{"compound": "KCd2InSe4", "space_group": "I-42m", "system": "+3% (001) biaxial strain", "method": "WC", "remark": "doubtful: it relaxed to a cell whose proportions differ from the given one's by over 8%", "volume [Å3/atom]": 29}
{"compound": "Ti3VC2As2", "space_group": "P3m1", "method": "MS1", "theoretical bandgap energy [eV]": 0.0}
{"compound": "L12 Fe3Ga", "system": "-2% (001) biaxial strain", "method": "vdW-DF2", "volume [Å3/atom]": 13, "experiment": "unstrained Fe3Ga (Pm-3m): volume = 12.67 Å³/atom (diffraction)"}
{"compound": "InGaSbP", "space_group": "P4/nmm", "method": "HISS", "volume [Å3/atom]": 23}
{"compound": "YHgO6I", "space_group": "P312", "method": "PBEsol", "direction-averaged hole mass m_h (harmonic mean) [m_0]": 2.330, "isotropic shear modulus μ (Hill approximation) [GPa]": 44.62, "VRH Young's modulus [GPa]": 120.1, "elastic stiffness c11 [GPa]": 215.9, "elastic stiffness c12 [GPa]": 141.9}
{"compound": "Ga4PAs2Sb", "space_group": "I-4", "method": "TM", "formation enthalpy [eV atom⁻¹]": -0.2}
{"compound": "Sr4Sn2TeSe5", "space_group": "C2/m", "system": "on the lattice of Ca4Sn2TeSe5", "method": "MACE-MPA-0 (machine-learned potential)", "frequency of the lowest Γ-point optical mode (negative values denote imaginary frequencies) [cm^-1]": 57.98}
{"compound": "Cu2InAuSn2", "space_group": "P-4m2", "method": "HISS+SOC", "density of states within about 0.4 eV of the Fermi energy [states/eV per atom]": 0.259, "energy relative to the composition-weighted average of CuInSn and CuAuSn in their P42/mmc forms [meV/atom]": -10.50}
{"compound": "cubic antiperovskite Ba3SnN", "method": "PET-OMAD-S (machine-learned potential)", "formation enthalpy [eV atom⁻¹]": -0.5}
{"compound": "MgTe (magnesium telluride)", "space_group": "R-3m", "system": "-0.5% (0001) biaxial strain", "method": "LDA", "frequency of the lowest Γ-point optical mode (negative values denote imaginary frequencies) [cm^-1]": 64.85}
{"compound": "L21 YPd2Sn", "system": "at a pressure of 5 GPa", "method": "HSEsol", "remark": "without LO-TO splitting", "top zone-centre optical mode [cm^-1]": 190}
{"compound": "TaNi2Al", "space_group": "Immm", "method": "PBEsol", "theoretical bandgap energy [eV]": 0.0, "experiment": "TaNi2Al (Heusler, Fm-3m): band gap = 0 eV (a metal, no gap)"}